[hybrid DFT (HSE06)] BiNiO(AsO₄) (P-1, triclinic): atomic volume = 13 Å3/atom [measured: volume 12.98 Å³/atom (diffraction)]
[DFT (r2SCAN)] YIr₃B (Pm-3m, cubic): atomic volume = 15 Å3/atom